First-principles data

InGaSe2, isolated sheet by HSE06 (remark: doubtful) => conduction band minimum below the vacuum level 4.00 eV
GaAl2AsSb2 (space group Imm2, orthorhombic), (100) surface plane, t_film = 4.2 Å by PBEsol => surface energy per unit area 0.53 J/m2
MgGeSi2O6 (space group R3, rhombohedral), isolated sheet, thickness of 2 layers by LDA => electron effective mass 1.19 m_e
GeSi2O6 (space group C2, monoclinic), Ga_Si, substituted fraction x = 1/8 by LDA (remark: doubtful: it includes the strain energy of another functional's geometry) => ΔE_sub 5.92 eV
CdHgTe2 (space group Pmn21), (100) surface, 6.9 Å film by PBEsol => nearest-neighbor distance averaged over all atoms 2.770 Å, z_max − z_min of the slab's atomic positions 4.971 Å, shortest interatomic distance 2.748 Å
3R-molybdenum disulphide, isolated sheet, thickness of 2 layers by LDA (remark: doubtful) => ionisation energy 5.55 eV; vs observed: MoS2 (2H monolayer, P63/mmc): ionisation energy = 6.02 eV (monolayer, UPS)
GaAlNP (space group Cm, monoclinic), (010) surface plane, t_film = 7.0 Å by WC => ionisation energy 4.88 eV
CuPt-ordered InAlP2 (space group R3m, rhombohedral), (11-20) surface plane, t_film = 8.1 Å by LDA (remark: doubtful: it includes the strain energy of another functional's geometry) => surface energy per unit area 0.90 J/m2